{"compound": "ordered InSe0.5S0.5", "space_group": "Cm", "system": "2D form, number of layers: 1", "method": "HSE06@PBE", "remark": "doubtful", "ionization potential [eV]": 6.6}
{"compound": "In3GaTe2Se2", "space_group": "Cm", "system": "sheet, 2 layers", "method": "PBE+D3(BJ)", "cleaving energy [J/m^2]": 0.3}
{"compound": "wurtzite ZnTe", "space_group": "P63mc", "system": "(11-20) surface, 6.4 Å film", "method": "AM05", "specific surface energy [J/m^2]": 0.3, "lab value": "ZnTe (F-43m): surface energy 0.56 J/m² ((110) face, fracture energy, fracture experiments)"}
{"compound": "ordered InP0.8As0.2", "space_group": "Cm", "method": "HSEsol", "computed width of the largest electronic gap close to EF [eV]": 1.027, "computed ε(lowest unoccupied) − ε(highest occupied) [eV]": 1.027}
{"compound": "K3GaP2", "space_group": "C2/c", "system": "(110) slab, 14.6 Å thick film", "method": "DFT (PBE)", "ionization potential [eV]": 3.5}
{"compound": "CsCl-type VFe", "method": "DFT (PBEsol)", "magnetic moment [μ_B/atom]": 0.4, "lab value": "saturation moment per atom 0.41 μB (saturation magnetisation)"}
{"compound": "TiSiC2", "space_group": "P3m1", "system": "Al replacing Si (site 1 of 2), on 1 of 8 sublattice sites", "method": "DFT-LDA", "remark": "doubtful: it includes the strain energy of another functional's geometry", "ΔE_sub [eV]": 1.5}
{"compound": "AuZn", "space_group": "P6_3/mmc", "method": "SevenNet-l3i5 (machine-learned potential)", "average volume per atom [Å³ per atom]": 19, "lab value": "AuZn (Pm-3m): volume 15.58 Å³/atom (diffraction)"}
{"compound": "ordered TiSi0.5Ge0.5", "space_group": "Pmmm", "system": "neutral vacancy on the Si sublattice, 32-site supercell, all Δμ = 0 relative to the elemental phases", "method": "PET-MAD-S 1.6 (machine-learned potential)", "defect formation energy [eV]": 1.3}
{"compound": "wolframite-type indium orthoniobate", "method": "PBE0@PBE", "computed electronic band gap [eV]": 5.7}
{"compound": "B11 TiAg", "space_group": "P4/nmm", "system": "(100) surface, 10.2 Å film", "method": "DFT-LDA", "vacuum work function [eV]": 3.9}
{"compound": "PbCdTe2", "space_group": "R-3m", "system": "(11-20) slab, 4.4 Å thick film", "method": "DFT-LDA", "specific surface energy [J/m^2]": 0.3}
{"compound": "BaZrPI", "space_group": "R3m", "system": "(11-20) surface, 8.1 Å film", "method": "vdW-DF-cx", "density of states N(E) averaged over approximately EF ± 0.2 eV [states/eV per atom]": 0.639}
{"compound": "Cd3Zn2Se4Te", "space_group": "Cm", "method": "HSE06@PBE", "computed electronic band gap [eV]": 1.4}
{"compound": "Co3Si", "space_group": "P63/mmc", "method": "DFT-LDA", "computed electronic band gap [eV]": 0.0, "lab value": "Co3Si (phase not stated): band gap 0 eV (metallic, no gap)"}
{"compound": "ordered Si1.5Ge0.5C", "space_group": "Imm2", "method": "DFT (PBE)", "computed electronic band gap [eV]": 0.0}